Computed values

Formula  Space group  Case  experimental value  Functional  Remark  Result
Sc2Nb2CN3  R-3m  -  -  PET-MAD-S 1.6 (machine-learned potential)  without LO-TO splitting  highest Γ-point phonon frequency 676 1/cm
Ga2ScBN4  P3m1  -  -  optB88-vdW  -  harmonic mean of the directional hole effective masses 0.707 mₑ
BaTaO3  Pm-3m  under biaxial strain of -1% in the (001) plane  -  GGA-PBEsol  -  theoretical energy band gap 0.00 eV
HfTaSi2  Pmmm  -  -  GGA-PBE  -  formation energy from the elements -0.33 eV per atom
B2 YZn  Pm-3m  at 4 GPa  -  r²SCAN  -  average DOS within approximately ±0.2 eV of the Fermi level 0.924 states/eV per atom; mean Fermi velocity ⟨vF⟩ 3.657 10⁵ m/s
Ba2ZrPbO6  I4/m  under biaxial strain of +1.6% in the (001) plane  -  r²SCAN  -  electron effective mass 0.37 mₑ
HfZrW2Mo2  Imm2  under biaxial strain of +2.25% in the (001) plane  -  PET-MAD-S 1.6 (machine-learned potential)  -  mean atomic volume 18.6 Å3/atom
LiSr3IrO6  R-3c  under biaxial strain of +0.5% in the (0001) plane  -  CHGNet 0.3.0 (machine-learned potential)  -  E(ε) − E(0) 0.303 meV atom⁻¹; direction-averaged in-plane stress σip (positive for tension) 0.731 GPa
B2 CuZn  -  -  volume = 12.77 Å³/atom (diffraction)  AM05  -  mean atomic volume 12.3 Å3/atom
Sr2HfTiO6  Amm2  -  -  vdW-DF-cx  doubtful: it includes the strain energy of another functional's geometry  formation energy from the elements -3.66 eV per atom
hcp elemental iron  -  applied [1-100]–[11-20] shear of +2.25%  -  r²SCAN  -  average DOS within approximately ±0.2 eV of the Fermi level 1.115 states/eV per atom; mean Fermi velocity ⟨vF⟩ 3.973 10⁵ m/s
Li2S (dilithium sulfide)  Fm-3m  lattice parameters set to Li2Se values  -  PBE+D3  -  theoretical energy band gap 3.44 eV